First-principles data

stillwellite-type lanthanum borogermanate (space group P31) was studied in r2SCAN+rVV10, where its atomic volume equals 12 Å^3/atom. In the lab, LaGeBO5 (P31) shows a volume of 12.23 Å³/atom (diffraction).
rock-salt mercury polonide was studied in r2SCAN+rVV10, where its atomic volume equals 30 Å^3/atom. As measured, it has a volume of 30.52 Å³/atom (diffraction).
InB3O6 (space group C2) was studied in HSE06, where its atomic volume equals 12 Å^3/atom.
NdRh3B2 (space group P6/mmm) was studied in r2SCAN+rVV10, where its atomic volume equals 13 Å^3/atom. In the lab, it shows a volume of 13.33 Å³/atom (diffraction).
Within r2SCAN, Ba5Ti2W2O15 (space group P-3m1) is found to have an atomic volume of 14 Å^3/atom.
CoIn24As7Te24 (space group P1) was studied in r2SCAN+rVV10, where its atomic volume equals 33 Å^3/atom.
ReFe15Pt40 (space group P1) was studied in r2SCAN, where its atomic volume equals 15 Å^3/atom.
Sm4CoAl (space group F-43m) was studied in r2SCAN, where its atomic volume equals 26 Å^3/atom.
Ca3Au2Pb3 (space group P-62m) was studied in r2SCAN, where its atomic volume equals 27 Å^3/atom.
Within r2SCAN+rVV10, NaZnAs (space group P4/nmm) is found to have an atomic volume of 20 Å^3/atom.
VCrGeC (space group P-3m1) was studied in r2SCAN, where its atomic volume equals 12 Å^3/atom.
BaSn2Br6 (space group P-31m) was studied in HSE06+D3, where its atomic volume equals 37 Å^3/atom.
Ca8Ge7MoO24 (space group P-1) was studied in r2SCANh, where its atomic volume equals 10 Å^3/atom.
Within r2SCAN+rVV10, Mg2HgF6 (space group P-31m) is found to have an atomic volume of 12 Å^3/atom.
Ca4Ti3O10 (space group Pbca) was studied in HSE06, where its atomic volume equals 12 Å^3/atom.
Er2Ir2In (space group P4/mbm) was studied in r2SCAN, where its atomic volume equals 21 Å^3/atom.
Within r2SCAN+rVV10, Ca3MgSe4 (space group Cmmm) is found to have an atomic volume of 24 Å^3/atom.
Ca2MnF6 (space group P42/mnm) was studied in r2SCAN+U+rVV10, where its atomic volume equals 15 Å^3/atom.
Within r2SCAN, HfRuGe (space group P-62m) is found to have an atomic volume of 16 Å^3/atom.
Within r2SCANh, Al2CTe (space group I-42d) is found to have an atomic volume of 19 Å^3/atom.
Within r2SCAN+D4, Bi7HgGe8Te20 (space group P3m1) (ISPIN = 1) is found to have an atomic volume of 31 Å^3/atom.
Within HSE06, Zr4O5N2 (space group I4cm) is found to have an atomic volume of 12 Å^3/atom.
Within HSE06, Cu2BeGeSe4 (space group I-42m) is found to have an atomic volume of 20 Å^3/atom.
Ca2Co12Si7 (space group P-6) was studied in r2SCAN, where its atomic volume equals 12 Å^3/atom.
CaNdTe2 (space group P4/nmm) was studied in r2SCAN, where its atomic volume equals 32 Å^3/atom.
Pt2ZrAl (space group P63/mmc) (ISPIN = 1) was studied in r2SCAN, where its atomic volume equals 17 Å^3/atom.
Zr2Al3 (space group Fdd2) was studied in r2SCAN, where its atomic volume equals 19 Å^3/atom.
Within r2SCAN, Rh3CuAl2 (space group P-3m1) is found to have an atomic volume of 13 Å^3/atom.
Lu2MgS4 thiospinel was studied in r2SCAN+rVV10, where its atomic volume equals 23 Å^3/atom. When it is measured, the volume is 23.44 Å³/atom (diffraction).
Within HSE06+D3, PbTe3 (space group P4/mmm) is found to have an atomic volume of 31 Å^3/atom.
Within r2SCAN+rVV10, calcium cyanamide (space group R-3m) is found to have an atomic volume of 14 Å^3/atom. As measured, it has a volume of 14.54 Å³/atom (diffraction).
hafnium silicate (space group I41/amd) (ISPIN = 1) was studied in r2SCAN, where its atomic volume equals 11 Å^3/atom. Experimentally, HfSiO4 (I41/amd) has a volume of 10.73 Å³/atom (diffraction).